DFT results

Y3AlAs4 (P3m1), at 8 GPa; PBE (remark: doubtful: the cell's symmetry or starting geometry may have kept it from a lower structure); mean atomic volume: 26 Å³ per atom
rhombohedral CdCoO2 (R-3m), +3.6% biaxial strain parallel to (0001); PET-OMat-S (machine-learned potential); mean atomic volume: 12 Å³ per atom
trigonal YScInN3 (P3m1); PET-MAD-S 1.6 (machine-learned potential); mean atomic volume: 13 Å³ per atom
trigonal ordered Ge0.25Si0.75C (P3m1), +1.5% biaxial strain parallel to (0001); PET-MAD-S 1.6 (machine-learned potential); mean atomic volume: 11 Å³ per atom
SnGeSi4N8 (Pm), +0.8% biaxial strain in the (001) plane; PET-OMAD-S (machine-learned potential); mean atomic volume: 12 Å³ per atom
tetragonal Li2MgNb2O7 (I4/mmm); MACE-MPA-0 (machine-learned potential); mean atomic volume: 12 Å³ per atom
α-NaFeO2-type KBiS2; LDA; mean atomic volume: 26 Å³ per atom; vs observed: volume = 27.18 Å³/atom (293 K, diffraction)
orthorhombic Mg3CoF8 (Cmmm), +1% biaxial strain parallel to (100); PBEsol; mean atomic volume: 11 Å³ per atom
monoclinic TaNb2P3 (Cm), Cm site ordering, fraction of unlike pairs = 50%; PET-OMat-S (machine-learned potential); mean atomic volume: 16 Å³ per atom
trigonal MoFeP2 (P-3m1); MACE-MPA-0 (machine-learned potential); mean atomic volume: 13 Å³ per atom
AlBP2 (P-6m2); PBE+D3(BJ); mean atomic volume: 20 Å³ per atom
TaNbCo6 (P-6m2); PBE; mean atomic volume: 12 Å³ per atom
tetragonal Co2Ni3Si10 (I4/mmm), -1.5% biaxial strain parallel to (001); SevenNet-0 (machine-learned potential); mean atomic volume: 13 Å³ per atom
cubic Pd2Si (Fm-3m); PBE; mean atomic volume: 16 Å³ per atom; vs observed: Pd2Si (P-62m): volume = 13.94 Å³/atom (diffraction)
monoclinic ordered W0.375Mo0.625N (Cm); PET-OMAD-S (machine-learned potential); mean atomic volume: 10 Å³ per atom
tetragonal ordered MgS0.25Te0.75 (P-4m2); optB88-vdW; mean atomic volume: 31 Å³ per atom
cubic PtCuGa (F-43m); PBEsol; mean atomic volume: 15 Å³ per atom
orthorhombic GaAl2P2As (Imm2); CHGNet 0.3.0+D3(BJ) (machine-learned potential); mean atomic volume: 21 Å³ per atom
InNbO4 (P-4m2); MACE-MPA-0 (machine-learned potential); mean atomic volume: 12 Å³ per atom; vs observed: InNbO4 (P2/c): volume = 11.96 Å³/atom (diffraction)
Ba2HfZrO6 (Fm-3m), +1% biaxial strain in the (001) plane; PBEsol; mean atomic volume: 15 Å³ per atom
tetragonal Hg3SeTe2 (I-4m2); Stillinger-Weber (force field); mean atomic volume: 32 Å³ per atom
cubic BN (F-43m), -1% biaxial strain parallel to (001); PBE+D4; mean atomic volume: 6 Å³ per atom; vs observed: unstrained BN (F-43m): volume = 5.91 Å³/atom (diffraction)
monoclinic ordered GaP0.875Sb0.125 (Cm), uniaxial strain ∥ [010]: +3%; PET-OMat-S (machine-learned potential); mean atomic volume: 22 Å³ per atom
tetragonal ordered Zr0.5Ti0.5O2 (I-4m2), -1% biaxial strain parallel to (001); PET-OMat-S+D3(BJ) (machine-learned potential); mean atomic volume: 13 Å³ per atom
monoclinic Ta2NbCrV2C4 (Pm); revTPSS (remark: doubtful); mean atomic volume: 11 Å³ per atom
2H-GaSb, under an applied pressure of 2 GPa; PET-MAD-S 1.6 (machine-learned potential); mean atomic volume: 28 Å³ per atom
trigonal BaSr2Ti3O9 (P-3m1), +1.5% biaxial strain parallel to (0001); rigid-ion Morse (force field); mean atomic volume: 13 Å³ per atom
MoWCo4 (P-6m2); EAM (force field); mean atomic volume: 13 Å³ per atom
cubic PbZrO3 (Pm-3m), under an applied pressure of 12 GPa; PBEsol; mean atomic volume: 13 Å³ per atom; vs observed: PbZrO3 (Pbam) at ambient pressure: volume = 14.25 Å³/atom (300 K, diffraction)
tetragonal Ba2TiSnO6 (P4/mmm), +0.75% biaxial strain parallel to (001); PBE; mean atomic volume: 14 Å³ per atom
orthorhombic Sr2LaNbO6 (Amm2); MACE-MPA-0 (machine-learned potential); mean atomic volume: 18 Å³ per atom
rhombohedral Ba2Zr2Hf3O12 (R-3); PBEsol; mean atomic volume: 14 Å³ per atom